| Compound | Space group | Case | Method | Remark | Result | experimental value |
|---|---|---|---|---|---|---|
| rhombohedral ordered Cd0.25Zn0.75S | R3m | - | PET-MAD-S 1.6 (machine-learned potential) | - | isotropic average of the lattice thermal conductivity tensor at 300 K 9.270 W/(m·K); κ_lat ⊥ c at 300 K 11.03 W/(m·K); lattice thermal conductivity parallel to c (300 K) 5.758 W/(m·K); average κL at 300 K (isotopically pure) 9.775 W/(m·K) | - |
| MgZnSSe | P63mc | at 2 GPa | r2SCAN meta-GGA | - | isotropic average of the lattice thermal conductivity tensor at 300 K 14.36 W/(m·K); κ_lat ⊥ c at 300 K 16.46 W/(m·K); lattice thermal conductivity parallel to c (300 K) 10.15 W/(m·K); average κL at 300 K (isotopically pure) 15.03 W/(m·K) | - |
| tetragonal AgHg2GaTe4 | I-42m | - | r2SCAN meta-GGA | doubtful | isotropic average of the lattice thermal conductivity tensor at 300 K 0.823 W/(m·K); lattice thermal conductivity parallel to c (300 K) 0.674 W/(m·K) | - |
| HT-lithium cobaltate | - | under uniaxial strain of +1.2% in the [1-100] direction | PET-MAD-S 1.6+D3(BJ) (machine-learned potential) | - | isotropic average of the lattice thermal conductivity tensor at 300 K 26.00 W/(m·K); κ_lat ⊥ c at 300 K 35.30 W/(m·K); lattice thermal conductivity parallel to c (300 K) 7.407 W/(m·K); average κL at 300 K (isotopically pure) 26.51 W/(m·K) | unstrained LiCoO2 (R-3m): thermal conductivity 4 W/(m K) (polycrystal, 280 K, steady-state) |
| tetragonal ordered Al0.5Ga0.5P | P-4m2 | superlattice with a 1 + 1 repeat | r2SCAN meta-GGA | - | isotropic average of the lattice thermal conductivity tensor at 300 K 52.86 W/(m·K); κ_lat ⊥ c at 300 K 56.47 W/(m·K); lattice thermal conductivity parallel to c (300 K) 45.62 W/(m·K); average κL at 300 K (isotopically pure) 54.46 W/(m·K) | - |
| hexagonal NaCuS | P6_3/mmc | - | r2SCAN meta-GGA | - | isotropic average of the lattice thermal conductivity tensor at 300 K 3.377 W/(m·K); κ_lat ⊥ c at 300 K 4.361 W/(m·K); lattice thermal conductivity parallel to c (300 K) 1.409 W/(m·K); average κL at 300 K (isotopically pure) 3.416 W/(m·K) | - |
| rhombohedral HgBeZn2S4 | R3m | - | DFT (PBEsol) | doubtful: two programs disagree under PBEsol | isotropic average of the lattice thermal conductivity tensor at 300 K 2.391 W/(m·K); κ_lat ⊥ c at 300 K 3.272 W/(m·K); lattice thermal conductivity parallel to c (300 K) 0.630 W/(m·K); average κL at 300 K (isotopically pure) 2.478 W/(m·K) | - |
| tetragonal InGaAl2Sb4 | P-4m2 | - | r2SCAN meta-GGA | - | isotropic average of the lattice thermal conductivity tensor at 300 K 20.10 W/(m·K); κ_lat ⊥ c at 300 K 21.99 W/(m·K); lattice thermal conductivity parallel to c (300 K) 16.34 W/(m·K); average κL at 300 K (isotopically pure) 20.34 W/(m·K) | - |